Simulation summary

We ran r2SCAN on skutterudite IrSb3 and found that its frequency-pressure slope of the highest phonon mode is 3.9 cm-1/GPa, its Grüneisen constant of the highest-frequency vibration is 2.03, its γ_min for phonon modes with ω ≥ 50 cm-1 is -0.1 and its bulk modulus of elasticity is 108 GPa. In the lab, it shows a bulk modulus of 105 GPa (skutterudite).

When orthorhombic Mg1 Pd2 in Pnma is calculated with r2SCAN, the frequency-pressure slope of the highest phonon mode is 4.2 cm-1/GPa, the Grüneisen constant of the highest-frequency vibration is 1.88, the γ_min for phonon modes with ω ≥ 50 cm-1 is 1.2 and the bulk modulus of elasticity is 127 GPa.

We ran r2SCAN on Zr2InC MAX phase in P63/mmc and found that its frequency-pressure slope of the highest phonon mode is 4.7 cm-1/GPa, its Grüneisen constant of the highest-frequency vibration is 1.04, its γ_min for phonon modes with ω ≥ 50 cm-1 is 0.9 and its bulk modulus of elasticity is 126 GPa. Measurements on it find a bulk modulus of 127 GPa (MAX phase).

When FeNbF6 in P-1 is calculated with r²SCAN+U, the frequency-pressure slope of the highest phonon mode is -6.6 cm-1/GPa, the Grüneisen constant of the highest-frequency vibration is -0.11, the γ_min for phonon modes with ω ≥ 50 cm-1 is -1.2 and the bulk modulus of elasticity is 11 GPa.

When hexagonal Cd3 P3 Pr1 in P63/mmc is calculated with r2SCAN, the frequency-pressure slope of the highest phonon mode is 8.1 cm-1/GPa, the Grüneisen constant of the highest-frequency vibration is 1.76, the γ_min for phonon modes with ω ≥ 50 cm-1 is 0.4 and the bulk modulus of elasticity is 67 GPa.

When Mg2CdZn2Se5 in Imm2 is calculated with r²SCAN+rVV10, the frequency-pressure slope of the highest phonon mode is 7.4 cm-1/GPa, the Grüneisen constant of the highest-frequency vibration is 1.36, the γ_min for phonon modes with ω ≥ 50 cm-1 is -1.9 and the bulk modulus of elasticity is 57 GPa.

We ran r2SCAN on ZrVP in Pnma and found that its frequency-pressure slope of the highest phonon mode is 3.5 cm-1/GPa, its Grüneisen constant of the highest-frequency vibration is 1.66, its γ_min for phonon modes with ω ≥ 50 cm-1 is 1.08 and its bulk modulus of elasticity is 185 GPa.

When orthorhombic Ta1 W3 in Cmcm is calculated with r2SCAN, the frequency-pressure slope of the highest phonon mode is 1.5 cm-1/GPa, the Grüneisen constant of the highest-frequency vibration is 2.02, the γ_min for phonon modes with ω ≥ 50 cm-1 is 1.0 and the bulk modulus of elasticity is 290 GPa.

We ran r²SCAN+rVV10 on tetragonal Ba4 Bi2 O1 in I4mm and found that its frequency-pressure slope of the highest phonon mode is -8.1 cm-1/GPa, its Grüneisen constant of the highest-frequency vibration is -1.26, its γ_min for phonon modes with ω ≥ 50 cm-1 is -1.26 and its bulk modulus of elasticity is 34 GPa.

When MnP2O6 in C2/c is calculated with r²SCAN+U, the frequency-pressure slope of the highest phonon mode is 6.0 cm-1/GPa, the Grüneisen constant of the highest-frequency vibration is 0.25 and the bulk modulus of elasticity is 55 GPa.

We ran r2SCAN on monoclinic Pd7 Se2 in P21/c and found that its frequency-pressure slope of the highest phonon mode is 2.7 cm-1/GPa, its Grüneisen constant of the highest-frequency vibration is 1.76, its γ_min for phonon modes with ω ≥ 50 cm-1 is 1.76 and its bulk modulus of elasticity is 144 GPa.

We ran r2SCAN on Ti5CN4 in R-3m and found that its frequency-pressure slope of the highest phonon mode is 3.0 cm-1/GPa, its Grüneisen constant of the highest-frequency vibration is 1.30, its γ_min for phonon modes with ω ≥ 50 cm-1 is 1.28 and its bulk modulus of elasticity is 289 GPa.

When α-Na2MgPb is calculated with r2SCAN, the frequency-pressure slope of the highest phonon mode is 12.2 cm-1/GPa, the Grüneisen constant of the highest-frequency vibration is 1.19, the γ_min for phonon modes with ω ≥ 50 cm-1 is 0.8 and the bulk modulus of elasticity is 22 GPa.

We ran r2SCAN on rhombohedral F6 Mg1 Pb1 in R-3 and found that its frequency-pressure slope of the highest phonon mode is -1.7 cm-1/GPa, its Grüneisen constant of the highest-frequency vibration is -0.06, its γ_min for phonon modes with ω ≥ 50 cm-1 is -0.5 and its bulk modulus of elasticity is 20 GPa.

When Ti2AlN in P63/mmc is calculated with r2SCAN, the frequency-pressure slope of the highest phonon mode is 4.3 cm-1/GPa, the Grüneisen constant of the highest-frequency vibration is 1.20, the γ_min for phonon modes with ω ≥ 50 cm-1 is 1.2 and the bulk modulus of elasticity is 168 GPa. In the lab, it shows a bulk modulus of 169 GPa (MAX phase).

We ran r2SCAN on orthorhombic La1 Ni4 Si1 in Cmmm and found that its frequency-pressure slope of the highest phonon mode is 3.1 cm-1/GPa, its Grüneisen constant of the highest-frequency vibration is 1.24, its γ_min for phonon modes with ω ≥ 50 cm-1 is 1.19 and its bulk modulus of elasticity is 147 GPa.

When hexagonal B1 La1 Pt2 in P6222 is calculated with r2SCAN, the frequency-pressure slope of the highest phonon mode is 6.1 cm-1/GPa, the Grüneisen constant of the highest-frequency vibration is 1.35, the γ_min for phonon modes with ω ≥ 50 cm-1 is 0.3 and the bulk modulus of elasticity is 135 GPa.

When rhombohedral B6 Ca1 O18 Sn1 Sr6 in R-3 is calculated with r2SCAN, the frequency-pressure slope of the highest phonon mode is 3.8 cm-1/GPa, the Grüneisen constant of the highest-frequency vibration is 0.22, the γ_min for phonon modes with ω ≥ 50 cm-1 is -0.09 and the bulk modulus of elasticity is 77 GPa.

We ran r2SCAN on ZrMn2 in P63/mmc and found that its frequency-pressure slope of the highest phonon mode is 4.7 cm-1/GPa, its Grüneisen constant of the highest-frequency vibration is 1.29, its γ_min for phonon modes with ω ≥ 50 cm-1 is 0.7 and its bulk modulus of elasticity is 84 GPa. In the lab, it shows a bulk modulus of 150 GPa (powder, high-pressure X-ray diffraction).

We ran r2SCAN on monoclinic H2 Mg1 O6 Se2 in P21/c and found that its frequency-pressure slope of the highest phonon mode is -58.4 cm-1/GPa, its Grüneisen constant of the highest-frequency vibration is -0.82, its γ_min for phonon modes with ω ≥ 50 cm-1 is -0.96 and its bulk modulus of elasticity is 42 GPa.

When orthorhombic Mg2 Pd1 Sr1 in Cmcm is calculated with r2SCAN, the frequency-pressure slope of the highest phonon mode is 4.9 cm-1/GPa, the Grüneisen constant of the highest-frequency vibration is 0.73, the γ_min for phonon modes with ω ≥ 50 cm-1 is 0.58 and the bulk modulus of elasticity is 36 GPa.

We ran r²SCAN+rVV10 on tetragonal Cd2 S1 Se1 in P-4m2 and found that its frequency-pressure slope of the highest phonon mode is 6.2 cm-1/GPa, its Grüneisen constant of the highest-frequency vibration is 1.43, its γ_min for phonon modes with ω ≥ 50 cm-1 is 1.1 and its bulk modulus of elasticity is 58 GPa.

We ran r²SCAN+rVV10 on Tl2O in R-3m and found that its frequency-pressure slope of the highest phonon mode is 5.4 cm-1/GPa, its Grüneisen constant of the highest-frequency vibration is 0.37, its γ_min for phonon modes with ω ≥ 50 cm-1 is -0.76 and its bulk modulus of elasticity is 28 GPa.

When rhombohedral Co3 F6 O6 Sb4 in R3 is calculated with r²SCAN+U, the frequency-pressure slope of the highest phonon mode is 3.2 cm-1/GPa, the Grüneisen constant of the highest-frequency vibration is 0.32, the γ_min for phonon modes with ω ≥ 50 cm-1 is 0.1 and the bulk modulus of elasticity is 71 GPa.